{"formula": "SmMnSb2", "sg": "P4/nmm", "xc": "r²SCAN", "B0 [GPa]": 67}
{"formula": "lithium lead sulfide Li₂PbS₂", "sg": "P-3m1, No. 164", "xc": "HSE", "calculated band gap Eg [eV]": 2.43}
{"formula": "yttrium bismuth manganese oxide YBi₂Mn₃O₁₁", "sg": "Pn-3, No. 201", "xc": "r²SCAN", "shear modulus of elasticity [GPa]": 84, "E-modulus [GPa]": 216}
{"formula": "zinc chromium nitride Zn₃CrN₄", "sg": "Pmn2₁, No. 31", "xc": "r²SCAN", "formation energy from the elements [eV atom⁻¹]": -0.27}
{"formula": "NaRhSeS", "sg": "R3m", "case": "(10-14) surface", "xc": "r2SCAN+rVV10", "surface formation energy [J m-2]": 0.74}
{"formula": "Rb₆OCl₄", "sg": "R-3c, No. 167", "xc": "r²SCAN", "average volume per atom [Å^3/atom]": 33.2}
{"formula": "barium palladium hafnium oxide Ba₂PdHfO₆", "sg": "Fm-3m, No. 225", "case": "neutral O-site vacancy (VO)", "xc": "r²SCAN", "total magnetic moment change ΔM upon vacancy formation [Bohr magnetons]": 0.00}
{"formula": "MoOsC", "sg": "Pnnm", "xc": "r²SCAN", "shear modulus of elasticity [GPa]": 235, "E-modulus [GPa]": 582}
{"formula": "Mo₂Sb₂O₁₁", "sg": "R32, No. 155", "xc": "r2SCAN+rVV10", "formation energy from the elements [eV atom⁻¹]": -1.78}
{"formula": "thorium zirconium antimonide ThZrSb", "sg": "P4/nmm, No. 129", "xc": "r²SCAN", "mean E_vac for a set of vacancies [eV]": 2.19}
{"formula": "manganese aluminum oxide MnAl₂O₅", "sg": "C2/c, No. 15", "case": "(10-1) surface", "xc": "r²SCAN", "surface formation energy [J m-2]": 1.44}
{"formula": "Ga₄O₅F₂", "sg": "C2/m, No. 12", "xc": "rev-vdW-DF2", "calculated Eg^dir [eV]": 2.50}
{"formula": "manganese cobalt silicide Mn₂Co₃Si₈", "sg": "P4/mmm, No. 123", "case": "neutral Mn-site vacancy (VMn), manganese-rich environment", "xc": "r²SCAN", "formation energy E_f [eV]": 0.24}
{"formula": "(113) intermetallic YZrRe₂Os₂ surface", "sg": "Cmc2₁, No. 36", "xc": "r²SCAN", "surface formation energy [J m-2]": 2.60}
{"formula": "(10-1) (C₃AsN₃BrF₇)(C₃AsN₃F₈)₃ surface", "sg": "P1, No. 1", "xc": "r2SCAN+rVV10", "surface formation energy [J m-2]": 0.11}
{"formula": "potassium thallium indium selenide KTl₅In₆Se₁₂", "sg": "P4/nbm, No. 125", "case": "(201) surface", "xc": "r2SCAN+rVV10", "surface formation energy [J m-2]": 0.39}
{"formula": "lead zinc telluride PbZn₃₁Te₃₂", "sg": "Pm, No. 6", "xc": "HSE", "calculated Eg^SOC [eV]": 1.43}
{"formula": "BiAl(BO₃)₂", "sg": "R-3c, No. 167", "xc": "HSE", "calculated Eg^dir [eV]": 5.53}
{"formula": "beta-InSe", "xc": "HSE", "calculated band gap Eg [eV]": 1.20, "measured": "band gap = 1.27 eV (300 K, optical absorption)"}
{"formula": "ordered Ge₀.₈₇₅Si₀.₁₂₅", "sg": "R3m, No. 160", "xc": "r²SCAN", "B0 [GPa]": 75}
{"formula": "Nb4O5", "sg": "P42/nmc", "xc": "r²SCAN", "shear modulus of elasticity [GPa]": 127, "E-modulus [GPa]": 325}
{"formula": "chalcopyrite LiInSe2", "sg": "I-42d", "xc": "r²SCAN", "net spin moment [μ_B/atom]": 0.00}
{"formula": "barium indium protactinium oxide Ba₂InPaO₆", "sg": "R-3, No. 148", "xc": "r²SCAN", "average volume per atom [Å^3/atom]": 16.0}
{"formula": "KNa3Ge12P12", "sg": "P4/m", "xc": "r2SCAN+rVV10", "formation energy from the elements [eV atom⁻¹]": -0.17}